First-principles data

- Ga2SeS (space group R3m): rev-vdW-DF2 E_f -0.65 eV/atom
- Fr4SeS5 (space group Cm): r²SCAN+D3(BJ)-ATM+SOC E_f -1.01 eV/atom
- MgZn4Te4S (space group I-4): DFT-r2SCAN V/N 27.4 Å^3/atom
- SrSn2 (space group P-3m1): DFT-r2SCAN lowest zone-center optical phonon frequency (negative if imaginary) 98.06 1/cm
- MgCd3S3Se (space group P3m1), at 3 GPa: DFT-PBEsol V/N 23.9 Å^3/atom
- ScTa2Al4 (space group I4/mmm): SevenNet-0 (machine-learned potential) elastic stiffness c44 19.70 GPa, Poisson's ratio (Hill) 0.399, polycrystalline longitudinal elastic wave velocity vl 4.770 km/s, isotropic aggregate VS 1.955 km/s, Debye temperature (elastic) 250.7 K
- CuGa2AsS2 (space group I-4m2): PET-OMAD-S (machine-learned potential) (remark: without LO-TO splitting) ω_max(Γ) 337 1/cm
- RbCoSe2 (space group I-4m2): DFT-HSE06 (remark: doubtful) average Fermi velocity 5.380 10⁵ m/s
- PNO (space group I212121), +2% biaxial strain in the (010) plane, other dimensions held: DFT-HSE06 theoretical band gap 6.75 eV
- In2GaTe3 (space group P-3m1), +2% biaxial strain in the (0001) plane, other dimensions held: DFT-r2SCAN theoretical band gap 0.00 eV
- CsLaSe2 (space group R-3m): DFT-r2SCAN V/N 36.5 Å^3/atom
- ScSnTe (space group P4/nmm), +1% biaxial strain in the (001) plane, other dimensions held: DFT-HSE06 (remark: without LO-TO splitting) ω_max(Γ) 197 1/cm
- wolframite-type scandium tantalate, -3% uniaxial strain along [010], other dimensions held: DFT-r2SCAN (remark: without LO-TO splitting) ω_max(Γ) 853 1/cm
- zinc oxide (space group R3m): DFT-r2SCAN V/N 11.8 Å^3/atom; vs experimental value: ZnO (P63mc): volume = 11.90 Å³/atom (293 K, diffraction)
- CdScGaSe2Te2 (space group C2): MACE-MPA-0 (machine-learned potential) V/N 32.7 Å^3/atom
- Ti2VMoN2 (space group Imm2): r²SCAN+rVV10 V/N 11.8 Å^3/atom
- magnetite (ferroferric oxide) (space group Fd-3m), at 15 GPa: r²SCAN+rVV10 (remark: doubtful: the run may have ended in a false, metastable or unconverged electronic or spin state) maximum local spin moment 3.933 Bohr magnetons; vs experimental value: Fe3O4 (Fd-3m) at ambient pressure: ordered moment = 3.82 μB (single crystal, for Fe, 298 K, A (tetrahedral) site, 1.2% Ti, room temperature uncertain)
- ZrGaGe2 (space group I4/mmm): TM near-Fermi-level density of states (DOS, window half-width ≈ 0.2 eV) 0.576 states/eV per atom, average Fermi velocity 4.718 10⁵ m/s
- B5PAsSb3 (space group R3m), +0.75% biaxial strain in the (10-10) plane: DFT-HSE06 theoretical smallest direct gap 1.718 eV, strain energy per atom 1.698 meV per atom, average of the two in-plane principal stresses (tension taken as positive) 2.276 GPa
- SnZnSe2 (space group Cm): PET-OMAD-S (machine-learned potential) V/N 27.0 Å^3/atom
- NaGaSe2 (space group P-3m1): BEEF-vdW theoretical smallest direct gap 0.997 eV
- LaAu2B2C (space group I4/mmm): DFT-HSE06 (remark: without LO-TO splitting) ω_max(Γ) 1414 1/cm
- AgTlSe2 (space group R-3m), +2.4% biaxial strain in the (11-20) plane: DFT-PBEsol (11-20) out-of-plane strain -2.532 %
- VNbMo4 (space group P-3m1): r²SCAN+rVV10 V/N 15.5 Å^3/atom